Computed values

K2GeWF12 (space group Cmmm)
functional: PET-MAD-S 1.6 (machine-learned potential)
volume: 16.3 Å³/atom

lacunar spinel AlMo₄S₈ (space group F-43m)
functional: GGA-PBEsol
remark: doubtful
mean distance from the Al site to its 4 nearest neighbours: 2.269 Å

ZnSnBr6, sheet
functional: DFT-LDA
ionization potential: 7.09 eV

sudburyite (PdSb) (space group P63/mmc)
functional: GGA-PBE
volume: 21.1 Å³/atom
lab value: volume 20.10 Å³/atom (diffraction)

orthorhombic TiZrPb₂O₆ (space group Amm2)
functional: GGA-PBE
remark: without LO-TO splitting
highest zone-center phonon: 778 cm-1

thortveitite-type In₂Ge₂O₇ (space group C2/m), at p = 6 GPa
functional: rSCAN
volume: 12.6 Å³/atom
lab value: In2Ge2O7 (C2/m) at ambient pressure: volume 12.73 Å³/atom (300 K, diffraction)

trigonal Ge₆Si₅C (space group P3m1), at p = 20 GPa
functional: GGA-PBEsol
density of states within about 0.4 eV of the Fermi level: 0.120 states/eV per atom

trigonal Zn₃HgS₄ (space group P3m1)
functional: GGA-PBE
volume: 21.8 Å³/atom

Li4CoZnIn2 (space group R3m), +0.8% biaxial strain in the (10-10) plane
functional: CHGNet 0.3.0 (machine-learned potential)
volume: 15.8 Å³/atom

orthorhombic Ti₂HfPb₃O₉ (space group Cmmm)
functional: SevenNet-l3i5 (machine-learned potential)
lowest optical phonon at the zone centre (negative if imaginary): -195.8 cm⁻¹

trigonal SnVS₄ (space group P3m1)
functional: PBE+D3(BJ)
lattice constant a: 3.473 Å
lattice constant c: 11.40 Å
density: 4.153 g/cm³
mean distance to the nearest neighbour: 2.470 Å

Ba3ZrTi2O9 (space group P4mm), -2% biaxial strain in the (001) plane
functional: WC
calculated smallest direct gap: 2.242 eV

YInAlGaO6 (space group R3), +1% biaxial strain in the (0001) plane
functional: GGA-PBEsol
electron effective mass: 0.32 m_e

trigonal Al₄Ga₂NAs₅ (space group P3m1)
functional: GFN1-xTB (tight binding)
remark: without LO-TO splitting
highest zone-center phonon: 558 cm-1

monoclinic In₂Ga₂AsSb₃ (space group Pm), -3% (100) biaxial strain
functional: DFT-LDA
volume: 28.0 Å³/atom

Sn₂GeMgO₄, two-dimensional crystal, uniaxial strain of +0.8% parallel to the shortest primitive vector
functional: GGA-PBEsol
transverse strain in the plane: -0.759 %